Ga3AlPAs3 [Amm2, no. 38] (+0.75% biaxial strain in the (001) plane) was studied in PET-OMAD-S+D3(BJ) (machine-learned potential), where its mean atomic volume equals 22 Å^3/atom.

Sr3CaSb8 [Cm, no. 8] was studied in DFT (PBEsol), where its mean atomic volume equals 30 Å^3/atom.

Within r2SCAN+D3(BJ), CuCd2As2O8 [P-1, no. 2] is found to have a mean atomic volume of 13 Å^3/atom.

Be2Zr [P6/mmm, no. 191] was studied in LAK, where its mean atomic volume equals 14 Å^3/atom.

Within r2SCAN+SOC, K2Li4AsSb [Pmm2, no. 25] is found to have a mean atomic volume of 25 Å^3/atom.

PtTe2 [Fd-3m] was studied in r2SCAN meta-GGA, where its mean atomic volume equals 30 Å^3/atom. In the lab, PtTe2 (P-3m1) shows a volume of 24.43 Å³/atom (diffraction).

In2S [Cmcm, no. 63] (-4.5% biaxial strain in the (001) plane) was studied in r2SCAN+D4+SOC, where its mean atomic volume equals 22 Å^3/atom.

Within SOGGA, KLaS2 [R-3m, no. 166] (-1.5% uniaxial strain along [1-100]) is found to have a mean atomic volume of 28 Å^3/atom. In the lab, unstrained KLaS2 (R-3m) shows a volume of 28.79 Å³/atom (300 K, diffraction).